DFT results

1. K2TlAsBr6 in R3: LDA theoretical direct gap Eg,dir 1.385 eV
2. YHBr2 in P63/mmc: r²SCAN+D3(BJ) K0 29 GPa
3. Pb2HgSeTe2 in Imm2: LDA E_f -0.27 eV per atom
4. Zr-Al-Ga compound ZrAl2Ga in I4/mmm: r²SCAN average DOS within approximately ±0.2 eV of the Fermi level 0.287 states/eV per atom, average vF 7.267 10⁵ m/s, modulus of rigidity (Hill average) 86.47 GPa, isotropic Young's modulus in the Voigt–Reuss–Hill (VRH) scheme 205.9 GPa, C11 198.6 GPa, C12 106.2 GPa
5. Cs2PuCl6 in P-3m1, +1.6% biaxial strain in the (11-20) plane: PET-OMat-S (machine-learned potential) E_strain 0.896 meV atom⁻¹, half-trace of the in-plane stress tensor (compression negative) 0.250 GPa
6. potassium strontium rhodium hydride KSrRhH6 in F-43m, under biaxial strain of +1% in the (110) plane: r²SCAN+D3(BJ)-ATM E_strain 0.570 meV atom⁻¹, half-trace of the in-plane stress tensor (compression negative) 0.716 GPa
7. TeO2 in P212121: LDA mean atomic volume 13.9 Å³ per atom; vs experiment: volume = 15.23 Å³/atom (diffraction)
8. Ga-Sn compound Ga5Sn in Cmmm: HSE06 (remark: doubtful: it relaxed to a cell whose proportions differ from the given one's by over 8%) E_f 0.08 eV per atom
9. calcium magnesium oxide CaMgO2 in P4/nmm: AM05 mean atomic volume 12.7 Å³ per atom
10. PdCu3 in P63/mmc: LDA average DOS within approximately ±0.2 eV of the Fermi level 0.336 states/eV per atom
11. lithium iridium antimonide Li2IrSb in F-43m: HSE06 E_f -0.50 eV per atom
12. TaSi2C3 in P3m1, ε_[0001] = +2%, uniaxial: HSEsol mean atomic volume 11.6 Å³ per atom